Q: What does DFT-HSE06 give for MgNi5AsP (space group No. 15)?
A: The volume per atom is 13 Å3/atom.

Task: estimate the Stillinger-Weber (force field) result for Cd8TeSe4S3 (space group No. 156).
Answer: volume per atom 27 Å3/atom

Q: What does DFT-r2SCAN give for B3N2As (space group No. 119)?
A: The volume per atom is 8 Å3/atom.

Task: estimate the PET-OMat-S (machine-learned potential) result for intermetallic PtNiAl3 (space group No. 11).
Answer: volume per atom 15 Å3/atom

Q: What does HSEsol give for intermetallic Ca2Pd5PtAl4 (space group No. 65)?
A: The volume per atom is 17 Å3/atom.

Q: What does SevenNet-0 (machine-learned potential) give for La2Au3CuAl4 (space group P-4m2)?
A: The volume per atom is 20 Å3/atom.

Q: What does SevenNet-0 (machine-learned potential) give for intermetallic YSc3Al4 (space group No. 229)?
A: The volume per atom is 20 Å3/atom.

Task: estimate the DFT-PBEsol result for intermetallic Rh5Sn (space group No. 65).
Answer: volume per atom 14 Å3/atom

Task: estimate the DFT-PBEsol result for Mg6Pd8SbAs (space group No. 10).
Answer: volume per atom 16 Å3/atom

Task: estimate the MACE-MPA-0 (machine-learned potential) result for Mn2Se3 (manganese selenide) (space group No. 148).
Answer: volume per atom 21 Å3/atom

Task: estimate the DFT-PBEsol result for HfZrRh2Cu2Zn2 (space group C222).
Answer: volume per atom 15 Å3/atom

Task: estimate the PET-OMAD-S (machine-learned potential) result for Zr3AlN (zirconium aluminum nitride) (space group No. 63).
Answer: volume per atom 17 Å3/atom

Task: estimate the r2SCAN+rVV10 result for Cd3Zn3S4Se2 (space group Cm).
Answer: volume per atom 23 Å3/atom

Task: estimate the PET-MAD-S 1.6 (machine-learned potential) result for Hf2TiN2 (space group C2/m).
Answer: volume per atom 13 Å3/atom

Q: What does rev-vdW-DF2 give for Sc2In4Te5S3 (space group No. 6)?
A: The volume per atom is 30 Å3/atom.

Q: What does SevenNet-l3i5+D3(BJ) (machine-learned potential) give for MgCd2ZnS4 (space group R3m)?
A: The volume per atom is 23 Å3/atom.

Task: estimate the DFT-r2SCAN result for SrAuP (space group Immm).
Answer: volume per atom 23 Å3/atom

Task: estimate the DFT-r2SCAN result for MgY2Te4 (magnesium yttrium telluride) (space group No. 12).
Answer: volume per atom 33 Å3/atom

Q: What does PET-OMat-S (machine-learned potential) give for ordered Cd0.6Zn0.4S (space group No. 8)?
A: The volume per atom is 24 Å3/atom.

Task: estimate the DFT-PBEsol result for SrPd2In (space group P63/mmc).
Answer: volume per atom 23 Å3/atom

Q: What does MS1 give for LiHSe (space group No. 40)?
A: The volume per atom is 18 Å3/atom.

Task: estimate the DFT-PBEsol result for BaMgPH (space group No. 129).
Answer: volume per atom 21 Å3/atom

Task: estimate the LDA+U result for stishovite (SiO2) (space group No. 136).
Answer: volume per atom 8 Å3/atom
As measured, it has a volume of 7.77 Å³/atom (diffraction).

Task: estimate the DFT-PBEsol result for Cs5AuP2 (cesium gold phosphide) (space group No. 166).
Answer: volume per atom 36 Å3/atom